With DFT (PBEsol), we obtain for trigonal GeBiGa3Te7 in P3m1 (+0.75% equibiaxial strain in (0001)) (remark: doubtful: the average over energy may be far from the value at the Fermi level itself, and can even change the other way) a near-Fermi-level density of states (DOS, window half-width ≈ 0.4 eV) of 0.342 states/eV per atom. With MACE-MPA-0 (machine-learned potential), we obtain for HfZr2Ti3N6 in Cm (-1.5% biaxial strain in the (001) plane) a strain-induced change in total energy of 8.149 meV per atom and a direction-averaged in-plane stress σ_ip (positive for tension) of -8.242 GPa. With r2SCAN+SOC, we obtain for Sn2SSe in Pmm2 (+1% biaxial strain in the (001) plane) a strain-induced change in total energy of 1.530 meV per atom and a direction-averaged in-plane stress σ_ip (positive for tension) of 0.947 GPa. With DFT (PBEsol), we obtain for tetragonal Zr4TiC2N3 in I4/mmm a near-Fermi-level density of states (DOS, window half-width ≈ 0.2 eV) of 0.306 states/eV per atom. With MACE-MPA-0 (machine-learned potential), we obtain for monoclinic HfZr2TiO8 in Pm (-0.5% equibiaxial strain in (010)) a strain-induced change in total energy of 0.505 meV per atom and a direction-averaged in-plane stress σ_ip (positive for tension) of -1.393 GPa. With PET-OMat-S (machine-learned potential), we obtain for Ba2ZrTiSe6 in Pmm2 (at 1.5 GPa) a V/N of 27 Å³ per atom. With GW (G₀W₀@PBE), we obtain for tetragonal Al2AsSb in P-4m2 (+2% equibiaxial strain in (001)) a computed smallest valence-to-conduction band gap at the same k-point of 0.942 eV. Calculations on orthorhombic TaW3N4 in Pmm2 with DFT (PBEsol) yield a near-Fermi-level density of states (DOS, window half-width ≈ 0.2 eV) of 0.433 states/eV per atom. Calculations on orthorhombic HfSi3O8 in C222 with MACE-MPA-0 (machine-learned potential) yield a formation energy per atom of -2.9 eV/atom. With DFT (PBEsol), we obtain for w-BN in P63mc a static k value of 7. Experiment gives BN (phase not stated) a static permittivity of 7.1. With DFT (PBE), we obtain for Pb5C3 in Pmm2 a near-Fermi-level density of states (DOS, window half-width ≈ 0.2 eV) of 0.325 states/eV per atom. With PET-MAD-S 1.6 (machine-learned potential), we obtain for α-GeTe in R3m a V/N of 28 Å³ per atom. Measurements on GeTe (Fm-3m) find a volume of 27.16 Å³/atom (diffraction).